Calculated properties

HfNb2Te6 (hafnium niobium telluride) (P-31m, trigonal) by rVV10 -> lowest zone-center optical phonon frequency (negative if imaginary) 68.54 cm-1
V-Pd-Cu compound VPd2Cu (P4/mmm, tetragonal) by PBEsol+DMFT -> long-time d-shell moment in the paramagnet (maximum over sites) 0.799 μB, largest equal-time local magnetic moment of any d shell 2.122 μB, quasiparticle mass renormalization 1.501
CdHgMg2SSe3 (Amm2, orthorhombic) by r²SCAN -> E_form -1.00 eV atom⁻¹
NiAs2 (C2/c), on the lattice of PdAs2 by M06 (remark: doubtful) -> calculated band-gap energy 1.65 eV; vs lab value: unstrained NiAs2 (β, rammelsbergite, marcasite type, Pnnm): band gap = 0.05 eV (ceramic, thermal gap, approximate, from data at 400-500 K, resistivity vs temperature)
TaPtGe (tantalum platinum germanide) (P21/m, monoclinic) by GGA-PBEsol -> mean Ta-site bond distance (CN = 12) 2.831 Å
FeC2N2S2 (C2/m) by PBEsol+DMFT (remark: not the ground state) -> calculated band-gap energy 1.90 eV; vs lab value: band gap = 3.2 eV (powder, diffuse reflectance)
AlAs2Ga2N (I-4m2, tetragonal), under 2.5 GPa by r²SCAN -> lowest zone-center optical phonon frequency (negative if imaginary) 71.67 cm-1
CsTlO2 (R3m) by GGA-PBEsol -> lowest zone-center optical phonon frequency (negative if imaginary) 50.83 cm-1